DFT results

Crystal  Symmetry  Method  Remark  Result  lab value
Cr3Ir7  Amm2  DFT-r2SCAN  -  maximum atomic magnetic moment μ_max 2.31 μ_B; magnetization 0.00 T; magnitude of the spin polarization at the Fermi level 0.00 %  -
Al2Ir3Ti3  R3m  DFT-r2SCAN  -  maximum atomic magnetic moment μ_max 1.42 μ_B; magnetization 0.00 T; min(E_non-FM) − EFM -8 meV per magnetic atom  -
Mo3Mn3B8  Pmm2  DFT-r2SCAN  -  maximum atomic magnetic moment μ_max 3.00 μ_B; magnetization 0.00 T; magnitude of the spin polarization at the Fermi level 0.00 %; min(E_non-FM) − EFM -12 meV per magnetic atom  -
CuNa2O2  Cmc21  DFT-r2SCAN  -  maximum atomic magnetic moment μ_max 0.59 μ_B; magnetization 0.00 T; min(E_non-FM) − EFM -12 meV per magnetic atom  -
Mn3Li2O7  P-1  DFT-r2SCAN  -  maximum atomic magnetic moment μ_max 2.43 μ_B; magnetization 0.00 T; min(E_non-FM) − EFM -7 meV per magnetic atom  -
Mn3SnP4O16  Pm  r²SCAN+U  -  maximum atomic magnetic moment μ_max 4.04 μ_B; magnetization 0.00 T; min(E_non-FM) − EFM -3 meV per magnetic atom  -
NiCu2SiO5  C2/m  r²SCAN+U  -  maximum atomic magnetic moment μ_max 1.71 μ_B; magnetization 0.00 T; min(E_non-FM) − EFM -9 meV per magnetic atom  -
AlZnSc  Immm  DFT-r2SCAN  the magnetic order is undecided  maximum atomic magnetic moment μ_max 0.09 μ_B; magnetization 0.03 T; magnitude of the spin polarization at the Fermi level 10 %; min(E_non-FM) − EFM 1 meV per magnetic atom  -
spinel Cu2GeO4  I41/amd  r²SCAN+U  -  maximum atomic magnetic moment μ_max 0.71 μ_B; magnetization 0.00 T; min(E_non-FM) − EFM -13 meV per magnetic atom  ordered moment 0.89 μB (for Cu, 2 K, neutron powder diffraction)
MoTaCa2O6  P21/c  r²SCAN+U  -  maximum atomic magnetic moment μ_max 1.70 μ_B; magnetization 0.00 T; min(E_non-FM) − EFM -14 meV per magnetic atom  -
Fe5SiB2  I4/mcm  DFT-r2SCAN  -  maximum atomic magnetic moment μ_max 2.57 μ_B; magnetization 1.66 T; magnitude of the spin polarization at the Fermi level 38 %; min(E_non-FM) − EFM 32 meV per magnetic atom  saturation moment per atom 1.133 μB (tetragonal Cr5B3 type, ceramic, 5 K, SQUID magnetometry)
C15 Ni2Ca  Fd-3m  DFT-r2SCAN  the magnetic order is undecided  maximum atomic magnetic moment μ_max 0.25 μ_B; magnetization 0.10 T; magnitude of the spin polarization at the Fermi level 15 %; min(E_non-FM) − EFM 3 meV per magnetic atom  -
PdMnGe  P-62m  DFT-r2SCAN  -  maximum atomic magnetic moment μ_max 3.90 μ_B; magnetization 0.92 T; magnitude of the spin polarization at the Fermi level 1 %; min(E_non-FM) − EFM 9.1 meV per magnetic atom  saturation moment per atom 1.167 μB (powder, 6 K, saturation magnetization)
Ni7Pd3  C2/m  OFR2  -  maximum atomic magnetic moment μ_max 0.82 μ_B; magnetization 0.60 T; magnitude of the spin polarization at the Fermi level 79 %; min(E_non-FM) − EFM 37 meV per magnetic atom  -
Ni4Cu3TmO12  Im-3  DFT-r2SCAN  4f moments left out  maximum atomic magnetic moment μ_max 0.89 μ_B; magnetization 0.26 T; magnitude of the spin polarization at the Fermi level 100 %; min(E_non-FM) − EFM 18 meV per magnetic atom  -
La5Ag3  P4/mmm  DFT-r2SCAN  the magnetic order is undecided  maximum atomic magnetic moment μ_max 0.28 μ_B; magnetization 0.00 T; magnitude of the spin polarization at the Fermi level 0.00 %; min(E_non-FM) − EFM -3 meV per magnetic atom  -
Co3Mn2Si  Cmmm  DFT-r2SCAN  -  maximum atomic magnetic moment μ_max 3.30 μ_B; magnetization 1.59 T; magnitude of the spin polarization at the Fermi level 71 %; min(E_non-FM) − EFM 41 meV per magnetic atom  -
V2MnO5  Cmcm  r²SCAN+U  -  maximum atomic magnetic moment μ_max 3.94 μ_B; magnetization 0.00 T; min(E_non-FM) − EFM -12.4 meV per magnetic atom  -
MnCaGe  P4/nmm  DFT-r2SCAN  -  maximum atomic magnetic moment μ_max 3.91 μ_B; magnetization 0.00 T; min(E_non-FM) − EFM -322 meV per magnetic atom  ordered moment 3.8 μB (powder, for Mn, neutron diffraction)
W2CoYO8  P-1  r²SCAN+U  the magnetic order is undecided  maximum atomic magnetic moment μ_max 2.58 μ_B; magnetization 0.17 T; min(E_non-FM) − EFM -1 meV per magnetic atom  -
Ni3AgO2F6  P-3m1  r²SCAN+U  -  maximum atomic magnetic moment μ_max 1.26 μ_B; magnetization 0.23 T; magnitude of the spin polarization at the Fermi level 100 %; min(E_non-FM) − EFM 13 meV per magnetic atom  -
Nb4CrS8  P63/mmc  r²SCAN+rVV10  -  maximum atomic magnetic moment μ_max 2.62 μ_B; magnetization 0.00 T; magnitude of the spin polarization at the Fermi level 0.00 %; min(E_non-FM) − EFM -9 meV per magnetic atom  ordered moment 1.5 μB (for Cr, 4.2 K)
Zr3Co2  C2/m  DFT-r2SCAN  the magnetic order is undecided  maximum atomic magnetic moment μ_max 1.00 μ_B; magnetization 0.06 T; magnitude of the spin polarization at the Fermi level 11 %  -
MgCr2Se4  Fd-3m  r²SCAN+rVV10  -  maximum atomic magnetic moment μ_max 2.94 μ_B; magnetization 0.46 T; min(E_non-FM) − EFM 14 meV per magnetic atom  -
Ru2ZnO6  P321  DFT-r2SCAN  -  maximum atomic magnetic moment μ_max 1.15 μ_B; magnetization 0.00 T; magnitude of the spin polarization at the Fermi level 4 %; min(E_non-FM) − EFM -165 meV per magnetic atom  -
MoPt2-type VPt2  Immm  DFT-r2SCAN  -  maximum atomic magnetic moment μ_max 1.10 μ_B; magnetization 0.00 T; magnitude of the spin polarization at the Fermi level 0.00 %; min(E_non-FM) − EFM -49 meV per magnetic atom  -
NpBi6O12  R-3  DFT-HSE06  the magnetic order is undecided  maximum atomic magnetic moment μ_max 1.03 μ_B; magnetization 0.04 T; min(E_non-FM) − EFM 0.0 meV per magnetic atom  -
sarcopside-type Ni3(PO4)2  P21/c  r²SCAN+U+rVV10  the magnetic order is undecided  maximum atomic magnetic moment μ_max 1.72 μ_B; magnetization 0.17 T; min(E_non-FM) − EFM -5 meV per magnetic atom  -
Ac2MnO5  Pnma  r²SCAN+rVV10  -  maximum atomic magnetic moment μ_max 2.40 μ_B; magnetization 0.00 T; min(E_non-FM) − EFM -13 meV per magnetic atom  -
RhNi2Ti  P4/mmm  DFT-r2SCAN  -  maximum atomic magnetic moment μ_max 0.42 μ_B; magnetization 0.17 T; magnitude of the spin polarization at the Fermi level 58 %; min(E_non-FM) − EFM 23 meV per magnetic atom  -
Gd2CdSe4  Fd-3m  r²SCAN+rVV10  -  maximum atomic magnetic moment μ_max 6.98 μ_B; magnetization 0.00 T; min(E_non-FM) − EFM -2 meV per magnetic atom  -
Ba10Gd2Y3Cu15O35  P2/m  DFT-r2SCAN  -  maximum atomic magnetic moment μ_max 6.88 μ_B; magnetization 0.00 T; magnitude of the spin polarization at the Fermi level 0.00 %  -